γ′-trinickel aluminide (Pm-3m, No. 221) by HSE06 hybrid DFT -> electronic DOS in a window of about ±0.2 eV centered on the Fermi energy 0.212 states/eV per atom, spin polarization near the Fermi level 18.14 %, largest local magnetic moment (spin contribution) 0.513 μB; vs measured: ordered moment = 0.075 μB (cubic Cu3Au type (L1_2), for Ni, magnetisation)
Ni5Al, (010) thin film, approx. thickness: 11 Å, orientation: {110} (parent cubic basis), substitution: Co for outermost Ni by DFT (PBEsol) -> magnetic moment per atom 0.55 μ_B/atom
LiMnPt2Sn2 (P-4m2, No. 115) by HSE06 hybrid DFT -> electronic DOS in a window of about ±0.4 eV centered on the Fermi energy 0.415 states/eV per atom, spin polarization near the Fermi level -8.10 %, largest local magnetic moment (spin contribution) 4.444 μB
(100) RuAsSe surface (P2_1, No. 4), 11.2 Å slab by DFT (PBEsol) -> ionization energy 5.12 eV
(11-20) Hf2TiSiC4 surface (P3m1, No. 156), 6.8 Å slab by HISS -> calculated minimum direct band gap 1.769 eV
NbW6Al (C2/m, No. 12) by r2SCAN meta-GGA -> length of lattice vector a 7.778 Å, unit-cell edge length b 4.484 Å, lattice parameter c 7.777 Å, D_calc 15.89 g/cc, mean nearest-neighbor separation 2.723 Å, mean nearest-neighbour (NN) distance of niobium for a coordination number of 8 2.736 Å
Bi4Sb2SeTe8 (P3m1, No. 156), neutral point defect Sb_i, 45-atom supercell by HSE06+D3(BJ) -> calculated maximum gap around the Fermi energy 0.500 eV, calculated energy gap between occupied and unoccupied states 0.000 eV
(10-10) RuRh3 surface (P6_3/mmc, No. 194), 9.3 Å slab by r²SCAN+rVV10 -> vacuum work function 5.14 eV
NiPd2Sn4 (P1, No. 1) by r²SCAN+rVV10 -> electronic DOS in a window of about ±0.4 eV centered on the Fermi energy 0.381 states/eV per atom, formation energy referenced to the C2/m phases of Ni3Sn4 and Pd3Sn4 12.02 meV/atom
Ga3NAs2 (Pmm2), neutral N vacancy, 24-atom cell by mBJ (remark: doubtful: the moment doesn't fit the electron count, so bands are partly filled on this k-mesh) -> cell spin magnetic moment 0.556 μB, largest local magnetic moment (spin contribution) 0.060 μB
Cd3ZnSSe3 (Amm2, No. 38) by HSE06 hybrid DFT -> calculated maximum gap around the Fermi energy 1.755 eV, calculated energy gap between occupied and unoccupied states 1.755 eV
InGa6Sb7 (P1), neutral Sb vacancy (site 2 of 7), 28-atom cell, from the pure elements by HSE06 hybrid DFT (remark: doubtful: it includes the strain energy of another functional's geometry) -> formation energy E_f 2.78 eV
YScAl2N4 (R3m, No. 160), point defect Pb_Y, sublattice concentration 1/4 by MACE-MPA-0 (machine-learned potential) -> substitution energy E_sub 5.00 eV
VTaMo2O10 (P4mm, No. 99), point defect W_Mo, sublattice concentration 1/4 by HSE12 -> cell spin magnetic moment 4 μB, largest local magnetic moment (spin contribution) 0.871 μB
Zr6NO2 (Pnnm, No. 58) by DFT (PBEsol) -> electronic DOS in a window of about ±0.4 eV centered on the Fermi energy 0.601 states/eV per atom, G_VRH 102.2 GPa, E_VRH 255.6 GPa, ν_H 0.250, longitudinal sound velocity v_l (polycrystalline) 6.609 km s⁻¹, transverse wave speed c_T in a polycrystalline solid 3.814 km s⁻¹
MgCu4P2 (C2/m, No. 12) by DFT (PBEsol) -> electronic DOS in a window of about ±0.4 eV centered on the Fermi energy 0.153 states/eV per atom